Computed values

Sr2Mg2ZnAu3In4 [Cm, #8] was studied in SevenNet-l3i5 (machine-learned potential), where its incompressibility equals 45 GPa. Pt5NiP [P4/mmm] was studied in PET-OMat-S (machine-learned potential), where its incompressibility equals 215 GPa. VNi7 [P-6m2] was studied in MEAM (force field), where its incompressibility equals 183 GPa. MnAl6Ge2 [P-62m, #189] was studied in MACE-MPA-0 (machine-learned potential), where its incompressibility equals 80 GPa. Within HSEsol, ZrCoNiCu [Pmmm, #47] is found to have an incompressibility of 190 GPa. La6AsP4Bi [C2/m] was studied in MACE-MPA-0 (machine-learned potential), where its incompressibility equals 63 GPa. Within DFT (r2SCAN), TlLuTe2 [P6_3/mmc, #194] is found to have an incompressibility of 35 GPa. V3CAs [Cmcm, #63] was studied in DFT (r2SCAN), where its incompressibility equals 201 GPa. Within DFT (r2SCAN), Ni9ZnBi2 [P4/mmm, #123] (lattice fixed to that of Ni9ZnSb2) is found to have an incompressibility of 217 GPa. Within rev-vdW-DF2, LaHBrI [P-3m1, #164] is found to have an incompressibility of 24 GPa. Within PET-OMat-S (machine-learned potential), Pt3CuSn6 [R-3m, #166] is found to have an incompressibility of 88 GPa. Cs2ZnGeSe4 [P4/nbm, #125] was studied in SevenNet-0 (machine-learned potential), where its incompressibility equals 19 GPa. Within DFT (PBEsol), MnIr2In4 [R-3m, #166] (remark: not the ground state) is found to have an incompressibility of 136 GPa. Within PET-OMat-S (machine-learned potential), MgZn5Se2Te4 [P3m1] is found to have an incompressibility of 43 GPa. Within DFT (r2SCAN), Sr2ZrTiO6 [C2/m, #12] is found to have an incompressibility of 173 GPa. VRu3 [Pm-3m] was studied in vdW-DF-C09, where its incompressibility equals 309 GPa. Within SevenNet-0 (machine-learned potential), La4In5O13 [Pbam, #55] is found to have an incompressibility of 128 GPa. Within PET-OMat-S (machine-learned potential), UAgSb2 [P4/nmm, #129] is found to have an incompressibility of 70 GPa. Within DFT (PBEsol), In2GaAl2As5 [I-4m2, #119] (lattice fixed to that of In2GaAl2Sb5) is found to have an incompressibility of 18 GPa. Within PET-OMat-S (machine-learned potential), In4BNSb4 [R3m, #160] is found to have an incompressibility of 43 GPa. Ir4AgCu [Amm2, #38] was studied in DFT (PBEsol), where its incompressibility equals 279 GPa. Within hybrid DFT (HSE06), CdTe [R3m, #160] is found to have an incompressibility of 39 GPa. Experimentally, CdTe (zincblende, F-43m) has a bulk modulus of 42 GPa (powder, high-pressure XRD). ceria (CeO2) [Fm-3m, #225] was studied in PET-OMat-S (machine-learned potential), where its incompressibility equals 174 GPa. Experimentally, CeO2 (Fm-3m) has a bulk modulus of 230 GPa (fluorite). Within MACE-MPA-0 (machine-learned potential), AgAlPbO4 [I-4] is found to have an incompressibility of 39 GPa. Within MACE-MPA-0 (machine-learned potential), Mg2SiGeO6 [C2/m, #12] is found to have an incompressibility of 183 GPa. Zr3Bi2As [Cmcm, #63] was studied in DFT (PBEsol), where its incompressibility equals 107 GPa. Within DFT (PBEsol), ZrNb2N [P4/nmm, #129] is found to have an incompressibility of 205 GPa. Cd5HgS3Te3 [Cm, #8] was studied in MACE-MPA-0 (machine-learned potential), where its incompressibility equals 39 GPa. Mo5W4Al [P4/mmm, #123] was studied in DFT (r2SCAN), where its incompressibility equals 259 GPa. Ag2Al [I4/mmm, #139] was studied in hybrid DFT (HSE06), where its incompressibility equals 97 GPa. Li4AlGa3O8 [P1, #1] was studied in MACE-MPA-0 (machine-learned potential), where its incompressibility equals 87 GPa. Al6Te2Se3S [P3m1, #156] was studied in r2SCAN+D3(BJ), where its incompressibility equals 29 GPa.